Computed values

As measured, La3ReO8 (P21/m) has a volume of 13.90 Å³/atom (diffraction).
Task: estimate the MACE-MPA-0+D3(BJ) (machine-learned potential) result for La3ReO8 (space group Cmcm).
Answer: volume 14.1 Å³/atom

Q: What does rev-vdW-DF2 give for Bi2SbGaTe6 (space group Cm) (+0.5% biaxial strain in the (100) plane)?
A: The energy relative to the unstrained cell is 0.242 meV/atom and the mean in-plane stress, positive in tension is 0.274 GPa.

Task: estimate the DFT (PBEsol) result for Pb5SSe2Te2 (space group Imm2) (using the Sn5SSe2Te2 cell parameters).
Answer: mean distance to the nearest neighbour 2.969 Å and mean distance from the Pb site to its 6 nearest neighbours 3.030 Å

Task: estimate the DFT (PBEsol) result for a 2D form of Mo4Se7S.
Answer: calculated smallest direct gap 1.570 eV